Calculated properties

YBi (Fm-3m), on the lattice of YSb | LAK | density of states within about 0.2 eV of the Fermi energy: 0.126 states/eV per atom
monoclinic Cd₂Zr₂P₃Cl₃ (C2/m, monoclinic), on the lattice of Cd2Ti2P3Cl3 | r2SCAN+D3(BJ) | calculated bandgap energy: 0.72 eV
orthorhombic TiTaSi₂ (Immm, orthorhombic) | GGA-PBEsol | lattice constant a: 3.533 Å | lattice constant b: 4.481 Å | lattice parameter c: 7.483 Å | volumetric mass density: 7.990 g/cm^3 | avg. NN distance rNN: 2.560 Å
ScGa₂Sb₃Te₉, 2D slab | DFT-LDA | formation energy per atom: -0.25 eV/atom
rhombohedral ordered AlSe₀.₅S₀.₅ (R3m, rhombohedral) | r2SCAN+rVV10 | calculated bandgap energy: 1.62 eV
zinc-blende gallium nitride | PBE+D3(BJ) | GH: 97.64 GPa | isotropic Young's modulus in the Voigt–Reuss–Hill (VRH) scheme: 250.5 GPa | stiffness matrix element C11: 267.0 GPa | stiffness matrix element C12: 154.7 GPa | stiffness matrix element C44: 141.3 GPa | Hill-averaged Poisson ratio: 0.283; vs observed: C11 = 285 GPa (4.7 K, picosecond acoustics); GaN (F-43m): Young's modulus = 293 GPa (film, Berkovich nanoindentation), C12 = 149 GPa (film, 515 nm, 295 K, surface Brillouin scattering), C44 = 157.7 GPa (film, 515 nm, 295 K, surface Brillouin scattering); GaN (P63mc): shear modulus = 123 GPa (isotropic average of measured elastic constants); GaN (wurtzite, P63mc): Poisson's ratio = 0.23
α-cesium fluorosulfite, -2% biaxial strain in the (001) plane | PBE0@PBE | calculated bandgap energy: 7.00 eV
PdMg4 (Ccce) | PET-OMat-S (machine-learned potential) | mean atomic volume: 22.4 Å³ per atom
tetragonal CaFeO₂ (P4/mmm, tetragonal) | DFT-LDA | net magnetic moment μ: 0.66 Bohr magnetons per atom
cubic V₆GaGe (Pm3̄, cubic), +2% biaxial strain in the (001) plane, other dimensions held | GGA-PBEsol | net magnetic moment μ: 0.00 Bohr magnetons per atom
tetragonal HfZr₂NbO₈ (I4̄, tetragonal), -1% uniaxial strain along [001] | DFT-LDA (remark: doubtful) | density of states within about 0.4 eV of the Fermi energy: 0.329 states/eV per atom
filled skutterudite LaFe₄P₁₂, +2.25% biaxial strain in the (001) plane, other dimensions held | rev-vdW-DF2 (remark: doubtful) | density of states within about 0.4 eV of the Fermi energy: 0.305 states/eV per atom
monoclinic PtNi₇Si₈ (Cm, monoclinic), at 7.5 GPa | RPBE | density of states within about 0.4 eV of the Fermi energy: 0.283 states/eV per atom
rhombohedral ordered Ta₀.₂₅Nb₀.₇₅Co₂ (R3m, rhombohedral), +1% biaxial strain in the (0001) plane | GGA-PBE | net magnetic moment μ: 0.15 Bohr magnetons per atom
HfTiGe2 (Amm2), +4.5% shear strain between [001] and [100] | GGA-PBEsol | density of states within about 0.2 eV of the Fermi energy: 0.508 states/eV per atom | Fermi velocity averaged over the Fermi surface: 3.720 10⁵ m/s | elastic strain energy: 1.097 meV atom⁻¹ | shear component of the stress tensor: 0.140 GPa
tetragonal BaNbMnSb₂ (I4̄m2, tetragonal) | SevenNet-0 (machine-learned potential) | GH: 8.86 GPa | isotropic Young's modulus in the Voigt–Reuss–Hill (VRH) scheme: 25.15 GPa | stiffness matrix element C11: 67.10 GPa | stiffness matrix element C12: 42.11 GPa | stiffness matrix element C13: 46.77 GPa | stiffness matrix element C33: 61.72 GPa
zinc-blende silicon carbide, +2% biaxial strain in the (111) plane | PET-OMAD-S (machine-learned potential) | elastic strain energy: 13.88 meV atom⁻¹ | average in-plane stress (σxx + σyy)/2 (tensile > 0): 10.33 GPa
delafossite AgAlO2 (R-3m) | GGA-PBEsol | mean atomic volume: 11.0 Å³ per atom; vs observed: AgAlO2 (P63/mmc): volume = 11.09 Å³/atom (diffraction)
wurtzite aluminum antimonide | TPSS | mean atomic volume: 29.9 Å³ per atom; vs observed: AlSb (F-43m): volume = 28.86 Å³/atom (diffraction)
cubic CSi₅N₈ (F4̄3m, cubic) | rSCAN | electron effective mass: 0.41 m_e
YInAlN3 (C2/m) | MS2 | direction-averaged hole mass mh (harmonic mean): 0.631 m_e
cubic Ca₂SnZrO₆ (Fm3̄m, cubic) | GGA-PBEsol (remark: doubtful) | mean atomic volume: 13.3 Å³ per atom
rock-salt ytterbium monosulfide (Fm3̄m, cubic) | r²SCAN | mean atomic volume: 21.5 Å³ per atom; vs observed: volume = 22.87 Å³/atom (diffraction)
trigonal ordered Sn₀.₃₇₅Ge₀.₃₇₅Si₀.₂₅ (P3m1, trigonal), at 1.5 GPa | GGA-PBE | volume change: -2.788 %
D022 NbGa₃ | MS2 | density of states within about 0.2 eV of the Fermi energy: 0.138 states/eV per atom
trigonal ordered Ge₀.₂Si₀.₈C (P3m1, trigonal), on the lattice of SnSi4C5 | PET-MAD-S 1.6 (machine-learned potential) | stiffness matrix element C44: 139.0 GPa
cubic ordered Sn₀.₁₂₅Si₀.₈₇₅ (P4̄3m, cubic), on the lattice of GeSi7 | GGA-PBE | avg. NN distance rNN: 2.368 Å | average distance from the Sn site to its 4 nearest neighbors: 2.503 Å
SnSi5 (P21/m), +2% biaxial strain in the (001) plane | r²SCAN | distance from Si to its farthest first-shell neighbor: 2.612 Å | lattice strain perpendicular to the (001) planes: -0.884 %
Hf₂TaS₂Se₄, 2D slab, +1.5% biaxial strain in its plane | r²SCAN | work function φ: 5.05 eV
WMoSeTe3 (P3m1), -1% biaxial strain in the (0001) plane | HSE06@PBE | calculated smallest valence-to-conduction band gap at the same k-point: 1.380 eV
K2TlIn (F-43m) | AM05 | mean atomic volume: 31.8 Å³ per atom
rhombohedral ordered AlP₀.₆As₀.₄ (R3m, rhombohedral) | GGA-PBE | direction-averaged hole mass mh (harmonic mean): 0.385 m_e